Calculated properties

Crystal & Space group & Case & Theory & V/N [Å^3/atom] & measured \\
\hline
trigonal Ir$_{2}$CoAl$_{3}$ & P-3m1, no. 164 & - & LDA & 12.5 & - \\
L12 MnNi3 & Pm-3m & -2% uniaxial strain along [001] & HSE06 & 11.5 & unstrained MnNi3 (Pm-3m): volume = 11.60 Å³/atom (diffraction) \\